First-principles data

formula & symmetry & theory & volume [Å³ per atom] & experiment \\
\hline
La2 O6 Sb1 Tl1 & P2₁/c, monoclinic & r²SCAN & 16.5 & - \\
Cd5 S4 Se1 & R3m, rhombohedral & HSE06+D3 & 25.1 & - \\
intermetallic Mg₁₃Cu₁₅Be₅ & Cm, monoclinic & r²SCAN & 14.0 & - \\
Na2Ca(O2)2 & C2/c & r²SCAN & 12.7 & - \\
intermetallic Hf₃TaFe₄Sn₄ & P4̄3m, cubic & r²SCAN & 19.5 & - \\
intermetallic Ti₂CuAu₃In₂ & P4̄m2, tetragonal & HSE & 17.6 & - \\
RbAl3Sb2Te2 & I-4m2 & r²SCAN+rVV10 & 31.9 & - \\
magnesium nickel oxide (MgNiO₂) & P4/m, tetragonal & HSE & 9.2 & - \\
intermetallic LaNiIn₄ & Cmcm, orthorhombic & r²SCAN & 23.0 & volume 22.78 Å³/atom (diffraction) \\
silicon disulfide & P3̄c1, trigonal & r²SCAN+D4 & 19.1 & SiS2 (I-42d): volume 21.34 Å³/atom (diffraction) \\
strontium monosilicide & P2₁/c, monoclinic & r²SCAN & 27.5 & SrSi (Cmcm): volume 27.64 Å³/atom (diffraction) \\
As8 Ga32 N1 P23 & P4̄2m, tetragonal & r²SCANh & 20.4 & - \\
B2 PdIn & - & LDA & 16.6 & - \\
lanthanum zinc arsenide (LaZn₃As₃) & P3̄m1, trigonal & r²SCAN & 22.4 & LaZn3As3 (Pnma): volume 21.41 Å³/atom (296 K, diffraction) \\
K3Hg & Cmcm & r²SCAN+rVV10 & 51.2 & - \\
cesium magnesium chloride & P6₃/mmc, hexagonal & r²SCAN+rVV10 & 27.3 & - \\